[PET-OMat-S (machine-learned potential)] tetragonal platinum(II) sulfide, (110) in-plane biaxial strain of -0.8%: energy relative to the unstrained structure = 0.881 meV/atom, mean in-plane stress (negative in compression) = -0.998 GPa
[r2SCAN meta-GGA] scheelite-type yttrium orthovanadate: mean atomic volume = 11.8 Å³ per atom; vs lab value: YVO4 (I41/amd): volume 13.28 Å³/atom (diffraction)
[r2SCAN meta-GGA] ordered Mg0.5Cd0.5S [R-3m, No. 166] (remark: without LO-TO splitting): ω_max(Γ) = 388 cm⁻¹
[DFT (PBEsol)] TaRhPtPd [I-4m2, No. 119]: electrical resistivity at 300 K = 17.1 μΩ·cm
[DFT (PBEsol)] LuCu2GaS4 [I-4, No. 82]: mean atomic volume = 19.9 Å³ per atom
[SOGGA] TiIr3O8 [R-3, No. 148]: mean atomic volume = 9.6 Å³ per atom
[HSE06 hybrid DFT] ordered In0.5Al0.5P0.25As0.75 [R3m, No. 160], applied [1-100]–[11-20] shear of +3.38%: average nearest-neighbor distance ⟨d_NN⟩ = 2.490 Å, minimum distance from As to its nearest neighbors = 2.447 Å, d_max from As to its first coordination shell = 2.647 Å
[MACE-MPA-0 (machine-learned potential)] BaLaCuO4 [I4mm, No. 107], (001) in-plane biaxial strain of +2%: lowest zone-center optical phonon frequency (negative if imaginary) = 76.63 cm⁻¹
[HSE06 hybrid DFT] Sr2AuO2Br [R-3m]: conduction-band effective mass = 0.59 m_0
[HLE16] ordered Zn0.25Cd0.75S0.5Te0.5 [Fmm2, No. 42]: conduction-band effective mass = 0.19 m_0
[HSEsol] ordered Mg0.4Cd0.6S0.8Se0.2 [Imm2, No. 44], (001) biaxial strain, ε_∥ = +1.5%, ε_⊥ = 0: theoretical minimum direct band gap = 2.413 eV
[DFT (PBEsol)] Zr3Co6AlIn2 [Immm, No. 71]: net spin moment = 0.25 μ_B/atom
[PET-OMat-S (machine-learned potential)] LaZn4 [I4/mmm, No. 139]: mean atomic volume = 19.6 Å³ per atom; vs lab value: LaZn4 (Cmcm): volume 20.01 Å³/atom (296 K, diffraction)
[HSE06 hybrid DFT] GaAlB2As2P2 [Pm]: mean nearest-neighbour (NN) separation for phosphorus = 2.051 Å, mean nearest-neighbour (NN) separation for arsenic = 2.128 Å
[HSE06 hybrid DFT] HfSi2 [P6222], on the lattice of VSi2: average DOS within approximately ±0.2 eV of the Fermi level = 0.247 states/eV per atom
[AM05] Ni2Si3 [P63/mmc]: ΔE_f = -0.51 eV per atom
[rigid-ion Morse (force field)] ordered Mg1.5Zn0.5GeO4 [Cm, No. 8] (remark: doubtful: the cell and its end members may not have kept one structure): formation energy referenced to the Cmc21 phases of Mg2GeO4 and Zn2GeO4 = 4.846 meV/atom
[DFT (PBEsol)] β-sodium disulfide, (0001) in-plane biaxial strain of +2%: energy relative to the unstrained structure = 3.116 meV/atom, mean in-plane stress (negative in compression) = 1.397 GPa
[r2SCAN+rVV10] SrBrI [C2/m, No. 12] (remark: without LO-TO splitting): ω_max(Γ) = 155 cm⁻¹
[HSE06+D3(BJ)] titanium monofluoride [R-3m, No. 166], (0001) in-plane biaxial strain of -1%: theoretical band gap = 0.00 eV
[DFT-LDA] ordered AlAs0.25P0.75 [P3m1, No. 156]: static k value = 10.9
[DFT (PBEsol)] Zr3Cu4Si2 [P-62m]: ΔE_f = -0.59 eV per atom
[DFT (PBEsol)] BaCaAuSb [F-43m]: ΔE_f = -0.87 eV per atom
[HSE06 hybrid DFT] Cs3RbSr2Ca2As4 [Fmm2]: theoretical band gap = 1.78 eV